Simulation summary

- tungsten(IV) sulfide, two-dimensional structure, two layers, turned 180°, S over W: PBE+D3(BJ) cell length a 3.157 Å, mean nearest-neighbour distance 2.409 Å, out-of-plane distance between the outermost atoms 9.238 Å, centre-to-centre interlayer spacing 6.086 Å
- ordered Ba0.5Sr0.5PtAs [P-3m1], 1 + 1 superlattice: LDA formation energy -1.00 eV per atom
- ordered AlSe0.5S0.5, two-dimensional structure, two layers, turned 180°, Se over S: PW91 (remark: doubtful) CBM depth below vacuum 4.17 eV
- S1 Sc1 Se1 Tl1 [P2/m], 1 + 1 superlattice: PET-OMat-S (machine-learned potential) shear modulus (VRH average) 26.33 GPa, aggregate Young's modulus Y (VRH) 66.37 GPa, isotropic Poisson ratio (VRH) 0.260, longitudinal acoustic velocity (polycrystalline average) 3.697 km/s, polycrystalline transverse sound velocity 2.104 km/s, Debye temperature from elastic wave velocities 237.7 K
- MnWSi2 [Amm2]: MACE-MPA-0 (machine-learned potential) formation energy -0.12 eV per atom
- ordered Cd0.25Hg0.25Zn0.5S0.5Se0.5 [P3m1], 3 + 3 superlattice: SCAN electron effective mass 0.11 m_0
- As1 Br1 Cd2, two-dimensional structure, two layers, parallel, Cd over Cd: HSE06 (remark: doubtful) CBM depth below vacuum 4.63 eV
- Cu6 N2 Pd1 Rh1 [P4/mmm], 1 + 1 superlattice: MACE-MPA-0 (machine-learned potential) formation energy 0.21 eV per atom
- Br2 Cs1 I1 Sn1 [P4/mmm]: r²SCAN formation energy -1.36 eV per atom
- nickelous bromide, two-dimensional structure: rSCAN (remark: doubtful: it includes the strain energy of another functional's geometry) formation energy -0.80 eV per atom
- Bi1 Ga1 In1 Sb1 [R3m], 1 + 1 superlattice: GGA-PBEsol average volume per atom 33.2 A^3/atom
- As4 In6 N1 P1 [Pmm2], 2 + 2 superlattice: PBE+D3 formation energy -0.14 eV per atom
- GeSb2S4, sheet, two layers, parallel, S over a deeper S: rev-vdW-DF2 density of electronic states g(E) within roughly 0.2 eV on either side of the Fermi level 0.128 states/eV per atom, adhesion energy between the two layers 0.326 J/m^2
- cubic strontium tin oxide [Pm-3m]: rigid-ion Morse (force field) average volume per atom 13.5 A^3/atom; vs observed: SrSnO3 (Pnma): volume 13.07 Å³/atom (diffraction)
- C1 Pb2 Sn1 [P-4m2]: LDA formation energy 0.95 eV per atom
- ordered CsSnI0.5Br0.5Cl2 [P4/mmm], 1 + 1 superlattice: HSE06@PBE (remark: doubtful: differences from other cells or methods may come from unequal k-meshes, smearings or other settings) computed band gap E_g 1.12 eV